When CrAl₃Ga [No. 166] is calculated with r2SCAN, the calculated density is 3.747 g/cm³, the average nearest-neighbor distance is 2.440 angstrom, the lattice constant a is 8.005 angstrom, the unit cell dimension c is 4.855 angstrom, the mean interatomic distance between gallium and its 2 nearest neighbouring atoms is 2.428 angstrom and the mean interatomic distance between aluminum and its 2 nearest neighbouring atoms is 2.448 angstrom.

When WRuNi₂ [No. 119] is calculated with LDA, the density of electronic states g(E) within roughly 0.2 eV on either side of the Fermi level is 0.888 states/eV per atom and the average vF is 2.813 10⁵ m/s.

We ran HSE06+D3 on tricarbon disulfide [No. 64] and found that its calculated lowest direct band-gap energy E_dir is 2.898 eV.

We ran r2SCAN-L on ZnVF₆ [No. 166] and found that its E_f is -2.48 eV atom⁻¹.

We ran HSE06 on B₂Al₂PSb₂As [No. 5] and found that its E_f is 0.02 eV atom⁻¹.

We ran r2SCAN+SOC on CaAuSb [No. 38] and found that its volume per atom is 26.1 Å^3/atom. Experimentally, CaAuSb (P63/mmc) has a volume of 23.85 Å³/atom (diffraction).

We ran PBEsol on ZrNi2Si2 [I4/mmm] (-2.25% biaxial strain in the (110) plane, other dimensions held) and found that its density of electronic states g(E) within roughly 0.2 eV on either side of the Fermi level is 0.562 states/eV per atom, its energy relative to the unstrained structure is 19.96 meV per atom and its average in-plane normal stress (+ tensile, − compressive) is -11.24 GPa.

When CaAlF₆ [No. 225] is calculated with HSEsol (remark: without LO-TO splitting), the maximum zone-center phonon frequency (no LO-TO splitting) is 607 1/cm.

We ran r2SCAN on MgCd3SeTe3 [Pm] (remark: without LO-TO splitting) and found that its maximum zone-center phonon frequency (no LO-TO splitting) is 267 1/cm.

We ran r2SCAN on ZnHgSeTe [No. 156] (-3% biaxial strain parallel to (001)) and found that its energy relative to the unstrained structure is 14.76 meV per atom and its average in-plane normal stress (+ tensile, − compressive) is -2.798 GPa.

When KCs4CuO2Se [P4/mmm] is calculated with HSE06, the E_f is -1.07 eV atom⁻¹.

We ran rMGGAC on Al2SiTe [I-42d] and found that its calculated lowest direct band-gap energy E_dir is 1.645 eV.

We ran r2SCAN on Ta₄MoC₄ [No. 87] and found that its volume per atom is 11.9 Å^3/atom.

We ran HSE06 on TaW₃CN₃ [No. 25] and found that its density of electronic states g(E) within roughly 0.2 eV on either side of the Fermi level is 0.317 states/eV per atom.

When LiFeSeS [I212121] is calculated with PBEsol (remark: not the ground state; doubtful), the density of electronic states g(E) within roughly 0.2 eV on either side of the Fermi level is 0.780 states/eV per atom, the G_Hill is 8.17 GPa, the E_VRH is 23.16 GPa, the Poisson's ratio (Hill) is 0.417, the polycrystalline longitudinal elastic wave velocity vl is 3.875 km/s and the shear sound speed (polycrystalline) is 1.462 km/s.

We ran r2SCAN on lanthanum orthoantimonate [No. 15] (at the lattice parameters of LaBiO₄) and found that its calculated electronic band gap is 2.74 eV.

When SrAl₂Te₄ [No. 97] (-2.25% biaxial strain parallel to (001)) is calculated with HSE06, the calculated electronic band gap is 2.17 eV.

We ran HSE06+BSE on α-dilithium oxide ([001], [110] shear strain component = +6.75%) and found that its Eb^exc of the direct-exciton ground state is 0.939 eV, its lowest optically allowed excitonic transition energy is 6.098 eV and its n(589 nm) with excitonic effects is 1.824. When unstrained Li2O (antifluorite (C1), Fm-3m) is measured, the refractive index is 1.644 (at 589 nm).

When NiPt2Au9 [C2/m] (-1.5% biaxial strain in the (001) plane) is calculated with PET-OMat-S (machine-learned potential), the volume per atom is 16.8 Å^3/atom.

When Ca₃SeSi₃ [No. 65] is calculated with HSE06, the E_f is -0.45 eV atom⁻¹.

We ran r2SCAN+D3(BJ) on Cs₂K₂OAt₂ [No. 139] (at the lattice parameters of Cs₂Rb₂OAt₂) and found that its low-frequency dielectric constant is 8.3.

We ran r2SCAN on V₂SiSb₃ [No. 115] (at the lattice parameters of Ti₂SiSb₃) and found that its density of electronic states g(E) within roughly 0.2 eV on either side of the Fermi level is 0.519 states/eV per atom, its isotropically averaged Drude plasma energy is 2.416 eV, its in-plane Drude plasma frequency is 2.630 eV, its c-axis Drude plasma frequency is 1.917 eV, its direction-averaged ρλ is 26.68 10⁻¹⁶ Ω m² and its basal-plane resistivity scaling figure of merit (ρ0λ) is 22.05 10⁻¹⁶ Ω m².

When Ba2Al3Ag [R-3m] is calculated with PBEsol, the calculated electronic band gap is 0.00 eV.

We ran SCAN+rVV10 on Mg2NiCu [Fm-3m] and found that its volume per atom is 14.0 Å^3/atom.